KO (Cmce), -0.75% axial strain in the [100] direction by DFT (r2SCAN) → calculated energy gap 2.98 eV
Pd2TeSeO6 (Cm), -1% uniaxial strain along [010] by GW (G₀W₀@HSE06) → calculated energy gap 2.99 eV
CaSnBr₄ (C2/m) by hybrid DFT (HSE06) → calculated energy gap 3.29 eV
BaRhO₆Br (P312) by AM05 → calculated energy gap 0.66 eV
TiSe (Pnma) by GAM → calculated energy gap 0.00 eV
Li₄SiGeS₆ (Cm), biaxial ε_∥ = +1.5%, (001) plane by SOGGA → calculated energy gap 1.34 eV
PtPdV₆Si₄ (Pm), in the unit cell of PtPdNi₆Si₄ by r²SCAN+rVV10 → calculated energy gap 0.00 eV
Sc₄TiCd₅ (P4/mmm) by WC → calculated energy gap 0.00 eV
C₂₃H₁₂F₃NO₆Se₄ (P1̄) by rVV10 → calculated energy gap 0.96 eV
InAl₃BP₅ (R3m), in the unit cell of InAl₃BAs₅ by DFT-PBEsol → calculated energy gap 0.18 eV
Ba₂Cu₂CoO₂Se₂ (I4/mmm) by AM05 → calculated energy gap 0.00 eV
ordered W₀.₇₅Mo₀.₂₅O₃ (Pmm2) by DFT-PBEsol → calculated energy gap 0.32 eV
GeH₃Cl (Cmc2₁), at 3 GPa by HSE06+D3 → calculated energy gap 5.93 eV
Mn₃Fe₂Pd₂ (R3m), in the unit cell of Mn₃Fe₂Co₂ by hybrid DFT (HSE06) → calculated energy gap 0.00 eV
CuHgAlSe₃ (Cm) by B3LYP → calculated energy gap 1.25 eV
gamma-Mg₂GeO₄, in the unit cell of Mg₂SiO₄ by PBE0 → calculated energy gap 6.45 eV [experiment: Mg2GeO4 (spinel, Fd-3m): optical gap 5.1 eV (film, spectroscopic ellipsometry)]
Mg₂AlBiO₆ (R3) by DFT-PBEsol → calculated energy gap 1.57 eV
Ca₄Mg₄Si₃Ge (I4mm), biaxial ε_∥ = +0.5%, (001) plane by DFT (r2SCAN) → calculated energy gap 0.26 eV
ZrS₂ (P6₃mc), biaxial ε_∥ = +1%, (0001) plane by HSE06+D3 → calculated energy gap 1.95 eV [experiment: unstrained ZrS2 (1T, P-3m1): band gap 1.7 eV]
Ti₄CoSe₈ (C2/m) by DFT-PBEsol → calculated energy gap 0.00 eV
AlGaS2Se (Cmc21), -1.6% biaxial strain in the (010) plane by HSE06+D3 → calculated energy gap 3.30 eV
ordered Mg₀.₂₅Hg₀.₇₅S (R3m), biaxial ε_∥ = +0.8%, (0001) plane by hybrid DFT (HSE06) → calculated energy gap 0.93 eV
Al₂Se₃S₂ (Cm) by r²SCAN+D3(BJ) → calculated energy gap 2.06 eV
HfTiSe₂Te₂ (P3m1) by DFT (LDA) → calculated energy gap 0.00 eV
MoOBr2 (C2/m), +3.6% biaxial strain in the (100) plane by SG4 → calculated energy gap 0.00 eV
Ca₂LaIn₉ (P4/mmm) by hybrid DFT (HSE06) → calculated energy gap 0.00 eV
chalcopyrite MgSiP₂ by WC → calculated energy gap 1.21 eV [experiment: band gap 2.03 eV (chalcopyrite)]
PdNiCuSn (Pmmm), +2.4% [001]/[010] shear strain by hybrid DFT (HSE06) → calculated energy gap 0.00 eV
CTe₂ (Pbcn), +1.6% (001) biaxial strain, out-of-plane dimension fixed by TASK → calculated energy gap 1.76 eV
GeP4S7 (P-3m1) by hybrid DFT (HSE06) → calculated energy gap 0.53 eV
AgCuSe (P63/mmc), on the lattice of NaCuSe by hybrid DFT (HSE06) → calculated energy gap 0.00 eV
ordered InP₀.₄Sb₀.₆ (Immm), +2.25% [100]/[001] shear strain by optB88-vdW → calculated energy gap 0.00 eV